PBEsol run on Ni₇Cu₃ (space group #12) finished: cell volume per atom = 11 Å^3/atom
rev-vdW-DF2 run on W3TiS7Te (space group P3m1) finished: cell volume per atom = 19 Å^3/atom
AM05 run on A15 Cr₃Ir, +3% biaxial strain in the (001) plane finished: cell volume per atom = 13 Å^3/atom; vs experimental value: unstrained Cr3Ir (Pm-3n): volume 12.85 Å³/atom (diffraction)
PET-OMat-S (machine-learned potential) run on CoCu (space group #164), at 15 GPa finished: cell volume per atom = 10 Å^3/atom
PET-OMat-S (machine-learned potential) run on Li10SiP2Se12 (space group P42mc), -1% uniaxial strain along [100] finished: cell volume per atom = 23 Å^3/atom
PBEsol run on Sb2O3 (space group Pccn), -0.75% uniaxial strain along [001] finished: cell volume per atom = 16 Å^3/atom; vs experimental value: unstrained Sb2O3 (Pccn): volume 16.50 Å³/atom (diffraction)
PET-OMat-S (machine-learned potential) run on SrCa3S4 (space group Cmmm) finished: cell volume per atom = 25 Å^3/atom
r²SCAN run on FeCo₃Ni₄ (space group #71), +0.8% biaxial strain in the (100) plane finished: cell volume per atom = 11 Å^3/atom
vdW-DF run on stannite Cu₂CdSnSe₄, -3% uniaxial strain along [100] finished: cell volume per atom = 28 Å^3/atom; vs experimental value: unstrained Cu2CdSnSe4 (I-42m): volume 24.26 Å³/atom (diffraction)
PBEsol run on Zr₄C₂NO (space group #65) finished: cell volume per atom = 12 Å^3/atom
PET-OMat-S (machine-learned potential) run on Mg₂CoSn (space group #194), -0.5% biaxial strain in the (0001) plane finished: cell volume per atom = 18 Å^3/atom
PET-OMAD-S (machine-learned potential) run on Ir₄Rh₄Zn₄Al₃Ge (space group #111) finished: cell volume per atom = 13 Å^3/atom
LDA run on Fe2CoGe (space group P4/mmm) finished: cell volume per atom = 11 Å^3/atom
PBEsol run on TiTa₄Re₅ (space group #123) finished: cell volume per atom = 16 Å^3/atom
PBEsol run on Sc₂Au₂Ag₃ (space group #12) finished: cell volume per atom = 18 Å^3/atom
PET-OMAD-S+D3(BJ) (machine-learned potential) run on C6H21BN3P (space group Cc) finished: cell volume per atom = 8 Å^3/atom; vs experimental value: volume 8.66 Å³/atom (158 K, diffraction)